Calculated properties

| formula | symmetry | system | experimental value | functional | remark | result |
|---|---|---|---|---|---|---|
| Cs3Li2Br5 | Imm2 | neutral Cs vacancy (site 2 of 2), 30-atom cell | - | BLYP | doubtful: the moment doesn't fit the electron count, so bands are partly filled on this k-mesh | theoretical widest band gap in the vicinity of the Fermi level 4.527 eV; theoretical energy of the lowest unoccupied state relative to the highest occupied state 0.000 eV |
| LaIrSb(101̄0) surface | #189 | 6.5 Å slab | - | DFT (PBEsol) | - | surface energy σ 1.04 J/m² |
| corundum-type V₂O₃(112̄0) surface | - | 9.5 Å slab | - | HISS | doubtful | electron affinity (EA) 4.07 eV |
| Hf₃Zr₄N₇ | #12 | - | - | r2SCAN+SOC | - | density of states within about 0.4 eV of the Fermi energy 0.313 states/eV per atom |
| Y₆GaAs₂(101̄0) surface | #189 | 13.6 Å slab | - | HSE06 hybrid DFT | - | theoretical VBM–CBM gap 0.00 eV |
| Y₃Sc₂ | #166 | - | - | HSE06 hybrid DFT | - | theoretical VBM–CBM gap 0.00 eV |
| ScTiIr | - | (001) film, about 8 Å thick (on the ordered crystal's own axes), with La for the outermost Sc | - | HSE06 hybrid DFT | - | density of states within about 0.2 eV of the Fermi energy 0.521 states/eV per atom; near-EF spin polarization -5.35 %; largest on-site spin moment 0.651 μ_B |
| WTiSiC₃(112̄0) surface | #156 | 4.7 Å slab | - | HSE06 hybrid DFT | doubtful: it includes the strain energy of another functional's geometry | surface energy σ 1.96 J/m² |
| ordered Cd₀.₄Zn₀.₆S₀.₈Se₀.₂ | #44 | - | - | Stillinger-Weber (force field) | without LO-TO splitting | top zone-centre optical mode 450 cm^-1 |
| Hf₃PtCu₂Zn₃ | #157 | neutral Cu-on-Hf antisite, calculated in a cell of 27 atoms | - | HSE06 hybrid DFT | - | density of states within about 0.4 eV of the Fermi energy 0.513 states/eV per atom |
| Nb₂Co₃Cu | #166 | neutral Co vacancy defect, 24-site supercell, all Δμ = 0 relative to the elemental phases | - | SevenNet-l3i5 (machine-learned potential) | - | defect formation energy 1.34 eV |
| Ta₇Rh₆ | #166 | - | - | DFT (PBEsol) | - | density of states within about 0.4 eV of the Fermi energy 0.837 states/eV per atom; G_Hill 120.0 GPa; polycrystalline Young's modulus (Hill) 312.1 GPa; elastic stiffness coefficient c11 453.9 GPa; elastic stiffness coefficient c12 152.5 GPa; elastic stiffness coefficient c13 166.6 GPa |
| Cu₃Al₂Te₆ | #146 | - | - | DFT (PBEsol) | - | volume 27.0 A^3/atom |
| Fe₈Sn | #139 | - | - | HISS | - | density of states within about 0.2 eV of the Fermi energy 0.334 states/eV per atom; near-EF spin polarization -37.71 %; largest on-site spin moment 2.970 μ_B |
| ScTiSnN | #186 | - | - | MACE-MPA-0 (machine-learned potential) | - | elastic stiffness coefficient c44 73.16 GPa; νH 0.224; speed of sound (longitudinal, polycrystalline) 5.851 km s⁻¹; transverse wave speed cT in a polycrystalline solid 3.491 km s⁻¹; Debye temperature from elastic constants 459.8 K |
| Nb₃MnSe₆ | #182 | - | - | r2SCAN meta-GGA | - | density of states within about 0.4 eV of the Fermi energy 0.380 states/eV per atom; largest on-site spin moment 4.322 μ_B |
| Hf2Zr2S7Se | Cm | sheet, 2 layers | - | rev-vdW-DF2 | - | electron affinity (EA) 5.44 eV |
| CsCaHF₂ | #123 | Sr dopant on a Cs site, site fraction 1/8 | - | DFT (PBEsol) | - | substitution energy 1.76 eV |
| Ca₂ZnGa₄Al₃ | #21 | - | - | r2SCAN+SOC | - | density of states within about 0.4 eV of the Fermi energy 0.205 states/eV per atom |
| TaTiNbMo₅ | #42 | - | - | vdW-DF-cx | - | density of states within about 0.4 eV of the Fermi energy 0.750 states/eV per atom |
| 4H-SiC | - | As dopant on a C site (site 2 of 2), 25% As substitution | - | TASK | - | theoretical energy of the lowest unoccupied state relative to the highest occupied state 0.000 eV |
| CaIrGa4 | Pmma | (001) surface, 6.9 Å film | - | HISS | doubtful: it includes the strain energy of another functional's geometry | surface energy σ 1.18 J/m² |
| TeO₂(010) surface | #43 | 10.6 Å slab | bulk TeO2 (alpha-TeO2 (paratellurite), P41212): smallest direct gap = 3.79 eV (powder, diffuse reflectance spectroscopy) | HSE06 hybrid DFT | - | theoretical minimum direct band gap 4.831 eV |
| RhGa₄(001) surface | #114 | 6.5 Å slab | - | HSE06 hybrid DFT | - | theoretical VBM–CBM gap 0.00 eV |